DFT results

## Li8WO6 [R-3, #148], +1.5% biaxial strain in the (0001) plane
MACE-MPA-0 (machine-learned potential) results
cell volume per atom: 9.3 Å3/atom

## Cd2Zn2S3Se [P3m1, #156], +3.6% uniaxial strain along [1-100]
PET-OMat-S (machine-learned potential) results
E_strain: 5.428 meV/atom
uniaxial stress σ (positive in tension): 2.001 GPa

## CuAuNiGa [F-43m, #216]
GGA-PBEsol results
density of electronic states g(E) within roughly 0.2 eV on either side of the Fermi level: 0.458 states/eV per atom
average band velocity magnitude at E_F: 7.642 10⁵ m/s

## A-type europium(III) oxide [P-3m1, #164]
GGA-PBEsol results
total magnetic moment per atom: 2.40 μB/atom

## titanium orthosilicate [F-43m, #216], at 1.5 GPa
PET-OMat-S (machine-learned potential) results
cell volume per atom: 20.7 Å3/atom

## Mo6GaAs [Pm-3, #200], +2% biaxial strain in the (001) plane
GGA-PBE results
density: 9.545 g/cm^3
mean NN distance: 2.563 angstrom
minimum distance from Mo to its nearest neighbors: 2.447 angstrom
maximum first-shell Mo–neighbour separation r_max: 3.083 angstrom
out-of-plane strain normal to (001): -1.301 %

## aluminum tantalate [P2/c, #13], at 5 GPa
GGA-PBE results
cell volume per atom: 10.1 Å3/atom
experiment: AlTaO4 (C2/m) at ambient pressure: volume = 11.73 Å³/atom (diffraction)

## ordered ZrS0.5Se1.5 [P-3m1, #164], on the lattice of Mo2SSe3
PBE+D3(BJ) results
density of electronic states g(E) within roughly 0.4 eV on either side of the Fermi level: 0.731 states/eV per atom

## anatase-type tin dioxide, +2.4% biaxial strain in the (001) plane
GW (G₀W₀@PBE) results
computed E_g^dir: 3.368 eV
experiment: unstrained SnO2 (tetragonal, P42/mnm): band gap = 3.6 eV

## YAlBN3 [P3m1]
LDA results
directional harmonic mean hole mass ⟨1/m_h*⟩⁻¹: 0.835 m_0

## Sc4N3F3 [C2], -2% uniaxial strain along [100]
PET-MAD-S 1.6 (machine-learned potential) results
E_strain: 1.805 meV/atom
uniaxial stress σ (positive in tension): -2.155 GPa

## tungsten trisulfide [P4/mbm, #127]
r²SCAN results
remark: doubtful: it includes the strain energy of another functional's geometry
ΔE_f: -0.30 eV per atom

## gray arsenic, +2.4% uniaxial strain along [1-100]
SevenNet-l3i5+D3(BJ) (machine-learned potential) results
remark: without LO-TO splitting
ω_max(Γ): 229 cm⁻¹
experiment: unstrained As (R-3m): highest zone-centre phonon = 257 cm⁻¹ (A1g mode, crystalline arsenic, Raman)

## Fe3RuPtNi [P3m1, #156]
MACE-MPA-0 (machine-learned potential) results
remark: not the ground state
K_0: 194 GPa

## InAlO3 [R3c, #161]
r²SCAN results
directional harmonic mean hole mass ⟨1/m_h*⟩⁻¹: 2.753 m_0

## TaMo2 [Fmmm, #69], +1.5% biaxial strain in the (001) plane
r²SCAN results
density of electronic states g(E) within roughly 0.2 eV on either side of the Fermi level: 0.512 states/eV per atom